DFT results

| compound | space group | case | method | remark | result | expt. |
|---|---|---|---|---|---|---|
| SrCaBr4 | P2/m | - | r²SCAN+D3(BJ) | - | lattice constant a 6.241 Å; lattice constant b 4.372 Å; lattice constant c 7.613 Å; density 3.576 g/cm³; mean distance to the nearest neighbour 2.931 Å; mean distance from Br to its 3 nearest neighbours 2.976 Å | - |
| NbRuNiAl | F-43m | - | HISS | - | lowest optical phonon at the zone centre (negative if imaginary) 137.5 cm⁻¹ | - |
| Hf4AlSiC2 | P-6m2 | - | rSCAN | - | energy of formation -0.85 eV/atom | - |
| Al3NPAs | Imm2 | +1% uniaxial strain along [010] | r²SCAN | - | volume 17.1 Å³/atom | - |
| CaCdYZn | P4mm | on the lattice of CaMgYZn | HSE06 | - | calculated band gap 0.00 eV | - |
| LaAu2Zn2 | I4/mmm | - | GGA-PBEsol | - | energy of formation -0.55 eV/atom | - |
| Pb2Si2CGe3 | Cm | - | LAK | - | density of states within about 0.4 eV of the Fermi level 0.119 states/eV per atom | - |
| SnCd2SSe2 | P3m1 | - | GGA-PBEsol | - | density of states within about 0.2 eV of the Fermi level 0.104 states/eV per atom | - |
| BaAl2Te4 | Cccm | - | MS-B86bl | - | hole mass (harmonic mean over directions) 0.652 m_e | - |
| Ta5Cr | C2/m | +2% uniaxial strain along [001] | r²SCAN | - | calculated band gap 0.00 eV | - |
| Mg2ZnCdO4 | I-4 | - | DSH | - | calculated band gap 4.54 eV | - |
| V2CuSi | P4/mmm | - | PET-OMat-S (machine-learned potential) | without LO-TO splitting | top optical phonon 347 cm-1 | - |
| CdMgZnSSe2 | Cc | - | r²SCAN | - | static permittivity 8.4 | - |
| W3S5Se | P3m1 | - | rVV10 | - | lowest optical phonon at the zone centre (negative if imaginary) 19.86 cm⁻¹ | - |
| PdCuIn2 | Fm-3m | - | r²SCAN | - | density of states within about 0.2 eV of the Fermi level 0.210 states/eV per atom; mean Fermi velocity 13.27 10⁵ m/s | - |
| ScZrSi2As2 | P4mm | - | r²SCAN | - | volume 18.3 Å³/atom | - |
| GaAl2B2N5 | R3m | -2.25% biaxial strain in the (0001) plane, other dimensions held | HSE06 | - | calculated band gap 3.53 eV | - |
| AuRhO2 | P63/mmc | - | M05-2X | - | calculated band gap 5.16 eV | - |
| Sn5GeSi3C | Cm | -4.5% biaxial strain in the (001) plane, other dimensions held | r²SCAN | - | density of states within about 0.2 eV of the Fermi level 0.051 states/eV per atom; energy relative to the unstrained cell 56.02 meV/atom; mean in-plane stress, positive in tension -8.831 GPa | - |
| Ti2ZnAl | I4/mmm | - | HSE12 | - | calculated band gap 0.00 eV | - |
| Fe3Al2Ge | P-3m1 | on the lattice of Fe3Al2Si | r²SCAN | without LO-TO splitting | top optical phonon 409 cm-1 | - |
| Na2HgSe2 | I4/mmm | +0.8% biaxial strain in the (001) plane | r²SCAN | without LO-TO splitting | top optical phonon 257 cm-1 | - |
| sinoite (Si2N2O) | - | +0.8% biaxial strain in the (100) plane | HSE06 | - | calculated smallest direct gap 6.516 eV | - |
| Te4Sb3AsSe2 | Cm | - | r²SCAN+D3(BJ) | - | mean electron mass 0.51 m_e | - |
| 6H-SiC | - | at 7.5 GPa | GGA-PBEsol | without LO-TO splitting | top optical phonon 963 cm-1 | SiC (3C (zinc blende), F-43m) at ambient pressure: highest zone-centre phonon 797.5 cm⁻¹ (292 K, FTIR reflectance) |
| MgPd2Ag | P4/mmm | on the lattice of MgPd2Zn | r²SCAN | - | resistivity from phonons at 300 K (in the basal plane) 2.558 μΩ cm; resistivity from phonons at 300 K (along c) 2.675 μΩ cm; electron-phonon coupling constant λ 0.107; electrons' mean free path at 300 K 46.03 nm | - |
| CaZrHf2O7 | C2 | - | HSE06 | - | calculated band gap 6.17 eV | - |
| Cs2K2H3Br | Pmmm | - | r²SCAN+D4 | - | mean electron mass 0.81 m_e | - |
| Al5P4As | I-4m2 | - | PET-OMAD-S+D3(BJ) (machine-learned potential) | without LO-TO splitting | top optical phonon 478 cm-1 | - |
| HfZrSnS6 | R3 | - | r²SCAN+D3(BJ) | - | calculated smallest direct gap 1.335 eV | - |
| Ag2CaSiTe4 | I-42m | - | HSE06 | - | calculated band gap 1.95 eV | - |
| SrCaNH | R3m | - | PET-OMAD-S (machine-learned potential) | - | bulk modulus 48 GPa | - |